PBE+D3(BJ) predicts that LuLaO3 (P3m1) (+0.75% biaxial strain in the (0001) plane) has a volume of 14.7 Å³ per atom.

GFN1-xTB (tight binding) predicts that GaInN2 (P4/mmm) (at 5 GPa) has a volume of 12.1 Å³ per atom.

GGA-PBE predicts that GeSb2Te4 (I-4m2) has a volume of 32.2 Å³ per atom.

GGA-PBEsol predicts that SnCdO3 (R32) has a volume of 13.0 Å³ per atom.

rSCAN gives GaInSb2 (P3m1) (remark: doubtful: the cell isn't fully relaxed) a volume of 32.1 Å³ per atom.

r²SCAN predicts that ScGaO3 (Cm) has a volume of 11.2 Å³ per atom.

MACE-MPA-0 (machine-learned potential) predicts that Sc10Ge3Si3 (P-62m) has a volume of 20.0 Å³ per atom.

BLYP predicts that gamma-MoC (P-6m2) has a volume of 10.9 Å³ per atom.

r²SCAN gives B4NP2As (Amm2) a volume of 10.8 Å³ per atom.

GFN1-xTB (tight binding) predicts that In4PAs3 (P-43m) (-0.8% uniaxial strain along [111]) has a volume of 27.6 Å³ per atom.

LDA predicts that orthorhombic SiSe2 (Ibam) (+0.5% biaxial strain in the (100) plane) has a volume of 26.5 Å³ per atom. As measured, unstrained SiSe2 (Ibam) has a volume of 28.25 Å³/atom (diffraction).

GGA-PBEsol predicts that InAlSn4O2 (P-6m2) has a volume of 21.2 Å³ per atom.